Computed values

[r²SCAN+U] potassium iron oxide (K13Fe4O17) (P-1) (remark: the magnetic order is undecided): total magnetic moment per atom = 0.32 μB/atom
[DFT-r2SCAN] Sc3SiC4 (Immm): total magnetic moment per atom = 0.00 μB/atom
[r²SCAN+U] NiTiO3 (P1): total magnetic moment per atom = 0.13 μB/atom; vs experimental value: NiTiO3 (R-3): saturation moment per atom = 0.446 μB (in a saturating field, 1.5 K, pulsed-field magnetisation)
[DFT-PBE] tantalum rhenium boride (TaReB3) (Cmcm): total magnetic moment per atom = 0.00 μB/atom
[DFT (LDA)] Ac2HAsO2 (Imm2): total magnetic moment per atom = 0.00 μB/atom
[DFT-r2SCAN] MgSb2O6 (P-31m): total magnetic moment per atom = 0.00 μB/atom
[DFT-r2SCAN] K2NaVOF5 (I4mm): total magnetic moment per atom = 0.10 μB/atom
[DFT-r2SCAN] sodium selenide (NaSe) (P63/mmc): total magnetic moment per atom = 0.00 μB/atom
[DFT-PBEsol] yttrium iridium silicide (Y2Ir3Si5) (Ibam): total magnetic moment per atom = 0.00 μB/atom
[DFT-r2SCAN] MnPt(CN)2 (Cmcm): total magnetic moment per atom = 0.00 μB/atom
[DFT-PBE] elpasolite Cs2KTbF6 (remark: 4f moments left out): total magnetic moment per atom = 0.00 μB/atom
[HSEsol] rubidium tin chloride (RbSn2Cl5) (I4/mcm): total magnetic moment per atom = 0.00 μB/atom